Simulation summary

Formula & Space group & experiment & Method & Result \\
\hline
Rb2PdI2Cl4 & I4/mmm & - & HSE & computed least direct gap 1.57 eV; computed band gap with spin-orbit coupling 1.10 eV; computed least direct gap with spin-orbit coupling 1.44 eV \\
Ba4HfP4 & P-43n & - & r2SCAN+rVV10 & gap slope with pressure -33.2 meV/GPa; computed gap slope with log volume 1.49 eV; computed least direct gap slope with log volume 1.49 eV; hydrostatic bulk modulus 44.8 GPa \\
naldrettite (Pd$_{2}$Sb) & - & - & r²SCAN & interband ε2 (0.5 eV) 64; interband ε2 (0.75 eV) 58; interband ε2 (1 eV) 46; interband ε2 (1.25 eV) 40; interband ε2 (1.5 eV) 30; interband ε2 (2 eV) 18 \\
YIrZn$_{2}$ & Pnma & - & r²SCAN & states at the Fermi level per eV per atom of its element (Y 4d) 0.70; states at the Fermi level per eV per atom of its element (Ir 5d) 0.38; states at the Fermi level per eV per atom of its element (Zn 3d) 0.014 \\
ordered Cs$_{0.5}$Rb$_{1.5}$OsO$_{4}$ & P-3m1 & - & r2SCAN shifted to the HSE06 gap & computed onset above band gap 0.03 eV; onset of direct absorption at 10 per μm 2.69 eV; direct absorption at 589 nm 0.00 per μm; efficiency of an ideal solar cell 0.5 μm thick by direct absorption 8.4 % \\
ordered Zr$_{2}$Te$_{2.5}$Se$_{0.5}$ & C2/m & - & r2SCAN+rVV10 & width of hyperbolic range 0.32 eV; mean interband ε2 from 800 to 2500 nm 16 \\
La$_{3}$Rh$_{7}$Sn$_{2}$ & R-3m & - & r²SCAN & field gradient Vzz (Sn) -15.6 ×10²¹ V/m²; field gradient's asymmetry (Sn) 0.00 \\
Sr$_{8}$As$_{5}$S & I-4 & - & r2SCAN+rVV10 & elastic constant (C16) -2.6 GPa \\
NiPt & Pmmm & NiPt (P4/mmm): formation enthalpy -19 kJ/mol, or -0.096 eV/atom (298 K, calorimetry) & r²SCAN & formation energy -0.03 eV per atom \\
ScZrRuRh & F-43m & - & r²SCAN & formation energy -0.86 eV per atom \\
ordered SrMg$_{0.75}$Zn$_{0.25}$ & P4/mmm & - & r²SCAN & wavelength (dip in reflectance) 700 nm; reflectance (dip in reflectance) 56 % \\
Sr$_{3}$Al$_{2}$Ge$_{2}$ & C2/m & - & r²SCAN & mean Bader charge (Sr) 1.34 e; mean Bader charge (Al) -0.25 e; mean Bader charge (Ge) -1.76 e \\
K$_{3}$TlF$_{4}$ & I4/mmm & - & r2SCAN shifted to the HSE06 gap with spin–orbit coupling & refractive index at 589 nm (across c) 1.64; refractive index at 589 nm (along c) 1.61 \\
LaRuZn2 & P21/m & - & r²SCAN & electrons per atom (filled shells, La 5d) 2.7; band centre from the Fermi level (filled shells, La 5d) -2.28 eV; electrons per atom (filled shells, La 4f) 0.3; band centre from the Fermi level (filled shells, La 4f) -1.35 eV; electrons per atom (filled shells, Ru 4d) 7.7; band centre from the Fermi level (filled shells, Ru 4d) -1.75 eV \\
UHSeS & R3m & - & r2SCAN+rVV10 & mean Bader charge (U) 2.04 e; mean Bader charge (H) -0.47 e; mean Bader charge (Se) -0.70 e; mean Bader charge (S) -0.86 e \\
SrCuPuSe$_{3}$ & Cmcm & - & r2SCAN+rVV10 & nearest neighbours (Cu–Se) 2.44 Å; nearest neighbours (Pu–Se) 2.89 Å; nearest neighbours (Sr–Se) 3.10 Å \\